| compound | space group | case | expt. | method | remark | result |
|---|---|---|---|---|---|---|
| vacancy-ordered double perovskite Cs2SnBr6 | Fm-3m | - | - | r2SCAN+rVV10 | - | Cs-projected ⟨ω$_{ph}$⟩ 53 cm⁻¹; Sn-projected ⟨ω$_{ph}$⟩ 149 cm⁻¹; Br-projected ⟨ω$_{ph}$⟩ 100 cm⁻¹ |
| ScSnSe$_{3}$ | Cmc2$_{1}$, no. 36 | - | - | HSE06 with spin–orbit coupling | - | undoped thermopower at 300 K with ∇T along a 2 μV K⁻¹; undoped thermopower at 600 K with ∇T along a 4 μV K⁻¹; undoped thermopower at 900 K with ∇T along a 5 μV K⁻¹; intrinsic Seebeck coefficient along the b axis at 300 K 3 μV K⁻¹; intrinsic Seebeck coefficient along the b axis at 600 K 8 μV K⁻¹; intrinsic Seebeck coefficient along the b axis at 900 K 15 μV K⁻¹ |
| ZrFeIrAl | F-43m, no. 216 | - | - | DFT (r2SCAN) | - | ε$_{∞}$ 30.9; lattice contribution to the static dielectric constant 13.4; index of refraction 5.56; double refraction 0.000; electronic zero-frequency reflectivity R(0) 0.483; electronic polarizability α$_{e}$ 12.8 Å³ per formula unit |
| ordered Hf$_{0.5}$Ti$_{0.5}$O$_{2}$ | I4$_{1}$/a, no. 88 | - | Hf0.5Ti0.5O2 (alloy, Pbcn): static permittivity 33 (293 K, dielectric measurement at 1 kHz) | DFT (r2SCAN) | - | static dielectric constant 28.2 |
| Ba3In2(PO4)4 | P21/c | holes | - | r2SCAN with spin–orbit coupling | The holes are so heavy that they may hop rather than move in bands, which the calculation assumes | max. power factor/τ (T = 300 K) 4.4 ×10¹⁰ W/(m K² s); max. power factor/τ (T = 600 K) 4.6 ×10¹⁰ W/(m K² s); max. power factor/τ (T = 900 K) 4.7 ×10¹⁰ W/(m K² s) |
| calcium zirconium borate | R-3, no. 148 | - | - | DFT (r2SCAN) | - | frequency of the highest phonon mode 1392 cm⁻¹; maximum longitudinal phonon frequency at the Gamma point 1392 cm⁻¹; mean phonon frequency 516 cm⁻¹; θ$_{D}$ (from mean phonon frequency) 990 K; maximum phonon gap 241 cm⁻¹; energy of zero-point lattice vibrations 95.9 meV atom⁻¹ |
| SrCa2(TeO3)3 | P21 | - | - | DFT (r2SCAN) | signs depend on the cell's orientation | piezoelectric charge coefficient d34 -7.7 pC/N; piezoelectric charge coefficient d36 3.5 pC/N |
| aluminium chloride | C2/m, no. 12 | - | - | r2SCAN and r2SCAN+rVV10 | - | static dielectric constant 5.4 |
| BiMg$_{2}$InO$_{6}$ | R3, no. 146 | 300 K | - | DFT (r2SCAN) | - | cubic anharmonic force as a percentage of the harmonic force at classical thermal displacements 16; 100 × τ$_{4ph}$⁻¹/τ$_{total}$⁻¹ for heat-carrying modes 3; coherence contribution to lattice thermal conductivity in percent 2 |
| CuTaO$_{3}$ | C2/m, no. 12 | holes | - | r2SCAN with spin–orbit coupling | The undoped crystal's own electrons and holes change the coefficient by 10 μV/K or more up to 10¹⁸ per cm³ at 900 K, and the second set's often at heavier doping and lower temperature too. Those values hang on the gap, and on giving electrons and holes the same relaxation time. r2SCAN usually makes a gap too narrow. HSE06 gives these bands a gap of 2.84 eV; The holes are so heavy that they may hop rather than move in bands, which the calculation assumes | max. power factor/τ (T = 300 K) 4.7 ×10¹⁰ W/(m K² s); max. power factor/τ (T = 600 K) 5.2 ×10¹⁰ W/(m K² s); max. power factor/τ (T = 900 K) 4.8 ×10¹⁰ W/(m K² s) |
| Sr$_{3}$P$_{3}$N$_{7}$ | P2/c, no. 13 | - | - | DFT (r2SCAN) | - | frequency of the highest phonon mode 1169 cm⁻¹; maximum longitudinal phonon frequency at the Gamma point 1169 cm⁻¹; mean phonon frequency 481 cm⁻¹; θ$_{D}$ (from mean phonon frequency) 923 K; maximum phonon gap 77 cm⁻¹; energy of zero-point lattice vibrations 89.4 meV atom⁻¹ |
| MgCoSiO4 | Pnma | - | - | r2SCAN+U | - | Mg-projected ⟨ω$_{ph}$⟩ 331 cm⁻¹; Co-projected ⟨ω$_{ph}$⟩ 202 cm⁻¹; Si-projected ⟨ω$_{ph}$⟩ 586 cm⁻¹; O-projected ⟨ω$_{ph}$⟩ 497 cm⁻¹ |